Simulation summary

When MgS (F-43m) is measured, a = 5.62 Å (zincblende). We ran HSE06 on MgS in #216 and found that its cell parameter a is 5.665 angstrom.
In the lab, LiIO3 (P63) shows a volume of 13.44 Å³/atom (diffraction). We ran HSE06+D3 on LiIO3 in P63 and found that its cell volume per atom is 13 Å³/atom.
As measured, Co2VGa (Fm-3m) has a formation enthalpy of -113 kJ/mol (at 298 K, by direct synthesis calorimetry). When Co$_2$VGa in #225 is calculated with optB86b-vdW, the formation energy from the elements is -0.3 eV atom⁻¹.
As measured, GdVO4 (I41/amd) has a bulk modulus of 114.6 GPa (powder, ultrasonic measurements). When GdVO$_4$ in #141 is calculated with HSE06+D3, the bulk modulus is 141 GPa.
We ran r2SCAN, corrected for spin-orbit coupling on stannite Cu2CdSnSe4 in I-42m and found that its formation energy from the elements is -0.4 eV atom⁻¹.
We ran r2SCAN on LiV3O8 in P21/m and found that its formation energy from the elements is -2.5 eV atom⁻¹.
In the lab, LiTi2O4 (Fd-3m) shows a = 8.405 Å (spinel, powder X-ray diffraction). We ran vdW-DF2 on LiTi$_2$O$_4$ spinel and found that its cell parameter a is 8.556 angstrom.
We ran PBE0 on gadolinium orthoferrite (GdFeO3) (remark: the highest polar mode's) and found that its transverse optical phonon frequency at the Γ point is 544 cm^-1.
In the lab, CsCuZrS3 (Cmcm) shows a = 3.781 Å (single crystal, 293 K, single-crystal X-ray diffraction, on the paper's own axes). We ran r2SCAN+D3 on CsCuZrS3 in Cmcm and found that its cell parameter a is 3.762 angstrom, its b-axis length is 15.322 angstrom and its c-axis lattice parameter is 9.809 angstrom.
When Cr3Si (Pm-3n) is measured, the volume is 11.81 Å³/atom (diffraction). When A15 Cr$_3$Si is calculated with r2SCAN0, the cell volume per atom is 15 Å³/atom.
Measurements on HoPO4 (I41/amd) find a Young's modulus of 170 GPa (polycrystal, 98% dense) and a Poisson's ratio of 0.299 (polycrystal, 98% dense). We ran optB88-vdW on zircon-type HoPO$_4$ and found that its isotropic modulus of rigidity is 66.3 GPa, its E (polycrystalline average) is 174 GPa, its Poisson's ratio of a randomly oriented polycrystal is 0.310, its elastic stiffness c11 is 288 GPa, its elastic stiffness c12 is 30.9 GPa and its elastic stiffness c13 is 99.8 GPa.
We ran r2SCAN on η-carbide-type Ti$_4$Ni$_2$O and found that its energy of cohesion is 5.56 eV atom⁻¹.
We ran r2SCAN0 on Pd3P2S8 in P-3m1 and found that its calculated smallest valence-to-conduction band separation at the same k-point is 3.71 eV.
We ran LC-ωPBE on CsSbSe$_2$ in #14 (structure from r2SCAN with the rVV10 vdW correction) and found that its calculated E$_{gap}$ is 6.3 eV.
When ZrRu (Pm-3m) is measured, a = 3.253 Å (diffraction). We ran LAK on CsCl-type ZrRu and found that its cell parameter a is 3.309 angstrom.
When K$_2$Zn(CN)$_4$ in #227 is calculated with HSE06, the isotropic modulus of rigidity is 4.82 GPa, the E (polycrystalline average) is 13.2 GPa, the Poisson's ratio of a randomly oriented polycrystal is 0.371, the elastic stiffness c11 is 25.5 GPa, the elastic stiffness c12 is 13.0 GPa and the elastic stiffness c13 is 13.0 GPa.
When HfAu in #129 is calculated with HSE06, corrected for spin-orbit coupling, the formation energy from the elements is -0.6 eV atom⁻¹.
In experiments on ZrFe2 (Fd-3m), the bulk modulus is 129 GPa (polycrystal, sound velocities). When C15 ZrFe$_2$ in #227 is calculated with HSE06, the bulk modulus is 123 GPa.
Experiment gives Zr (P63/mmc) a shear modulus of 35.2 GPa (298 K), a Young's modulus of 99 GPa (polycrystal, 325 K, quasistatic, commercial heat-exchanger material), a Poisson's ratio of 0.33 (hcp, polycrystal, 97.6% purity, textured), a C11 of 144 GPa (hexagonal, single crystal, 298 K), a C12 of 72.8 GPa (single crystal, ultrasonic) and a C13 of 65.3 GPa (single crystal, 298 K). We ran BLYP on hcp Zr and found that its isotropic modulus of rigidity is 30.3 GPa, its E (polycrystalline average) is 81.6 GPa, its Poisson's ratio of a randomly oriented polycrystal is 0.347, its elastic stiffness c11 is 134 GPa, its elastic stiffness c12 is 60.0 GPa and its elastic stiffness c13 is 66.0 GPa.
As measured, Mg3Sb2 (P-3m1) has a formation enthalpy of -300.1 kJ/mol, or -0.6221 eV/atom. When Mg$_3$Sb$_2$ in #164 is calculated with HSE06, the formation energy from the elements is -0.5 eV atom⁻¹.
Measurements on SnTe (Fm-3m) find a formation enthalpy of -15.04 kcal/mol, or -0.3261 eV/atom. When rock-salt SnTe in Fm-3m is calculated with BEEF-vdW, with its ensemble's spread, the formation energy from the elements is -0.3 eV atom⁻¹.
When K$_2$CuNbS$_4$ in #70 is calculated with RPBE, the calculated E$_{gap}$ is 2.0 eV.
Experimentally, Cu2GeS3 (Cc) has a = 5.3 Å (on the paper's own axes). When monoclinic Cu2GeS3 in Cc is calculated with HSE06+D3, the cell parameter a is 6.365 angstrom, the b-axis length is 11.164 angstrom, the c-axis lattice parameter is 6.354 angstrom and the lattice angle β is 108.60 deg.
In the lab, MgI2 (P-3m1) shows a formation enthalpy of -86 kcal/mol, or -1.24 eV/atom (298 K). We ran BEEF-vdW, with its ensemble's spread on CdI2-type MgI$_2$ in #164 and found that its formation energy from the elements is -1.1 eV atom⁻¹.